Calculations on YHfPt<sub>2</sub> (Pmmn) with r2SCAN+rVV10 yield an average volume per atom of 20 Å3/atom.

With DFT-r2SCAN, we obtain for CaPdAs (Pnma) an average volume per atom of 20 Å3/atom.

Calculations on Lu<sub>5</sub>In<sub>2</sub>Te<sub>8</sub> (P2/m) with r2SCAN+rVV10 yield an average volume per atom of 31 Å3/atom.

Calculations on LuSeF (Pmmn) with r2SCAN+rVV10 yield an average volume per atom of 22 Å3/atom.

With r2SCAN+rVV10, we obtain for Mo<sub>2</sub>Ga<sub>3</sub>B<sub>2</sub> (Cmmm) an average volume per atom of 14 Å3/atom.

With r2SCAN+rVV10, we obtain for lithium metaphosphate (Cc) an average volume per atom of 14 Å3/atom. Experimentally, LiPO3 (P21/c) has a volume of 11.91 Å³/atom (diffraction).

With DFT-r2SCAN, we obtain for LiLu<sub>2</sub>Pd (Fm-3m) an average volume per atom of 21 Å3/atom.

With DFT-r2SCAN, we obtain for K2Na2Mg3H10 (I4/mmm) an average volume per atom of 13 Å3/atom.

With DFT-r2SCAN, we obtain for CaHfN<sub>2</sub> (R-3m) an average volume per atom of 13 Å3/atom.

Calculations on Cu<sub>2</sub>ZnSiO<sub>4</sub> (C2/m) with DFT-r2SCAN yield an average volume per atom of 10 Å3/atom.

Calculations on Ba<sub>2</sub>Mo<sub>3</sub>RuP<sub>4</sub> (P4<sub>2</sub>/mcm) with DFT-PBE yield an average volume per atom of 21 Å3/atom.

With DFT-r2SCAN, we obtain for La<sub>2</sub>MgGe<sub>2</sub> (P4/mbm) an average volume per atom of 26 Å3/atom.

With DFT-PBE, we obtain for AcPt (Cmcm) an average volume per atom of 28 Å3/atom.

Calculations on MgNbN2 (I41/amd) with DFT-r2SCAN yield an average volume per atom of 10 Å3/atom.

Calculations on BiCuS<sub>2</sub> (P3m1) with DFT-r2SCAN yield an average volume per atom of 22 Å3/atom. As measured, BiCuS2 (Pnma) has a volume of 21.85 Å³/atom (diffraction).

With DFT-r2SCAN, we obtain for phosphorus(III) oxide (I-43m) an average volume per atom of 21 Å3/atom. Measurements on P4O6 (P21/m) find a volume of 16.60 Å³/atom (diffraction).

With DFT-PBE, we obtain for CsPt<sub>2</sub>Ga (R-3m) an average volume per atom of 29 Å3/atom.

With DFT-r2SCAN, we obtain for LiIr3B4 (P63/m) an average volume per atom of 10 Å3/atom.

Calculations on NaSrAs (P-62m) with r2SCAN+rVV10 yield an average volume per atom of 27 Å3/atom. Measurements on it find a volume of 27.04 Å³/atom (diffraction).

With r2SCAN+rVV10, we obtain for nickel disulphide (Fd-3m) an average volume per atom of 17 Å3/atom. As measured, NiS2 (Pa-3) has a volume of 15.33 Å³/atom (diffraction).

Calculations on NdRhCuGe<sub>2</sub> (I-4m2) with DFT-r2SCAN yield an average volume per atom of 18 Å3/atom.

Calculations on GeW6Mo12Se36 (P-3m1) with r2SCAN+rVV10 yield an average volume per atom of 21 Å3/atom.

Calculations on Y<sub>6</sub>H<sub>8</sub>Se<sub>5</sub> (R3m) with r2SCAN+rVV10 yield an average volume per atom of 16 Å3/atom.

Calculations on CsBa2Au5Sn (P3m1) with DFT-PBE yield an average volume per atom of 32 Å3/atom.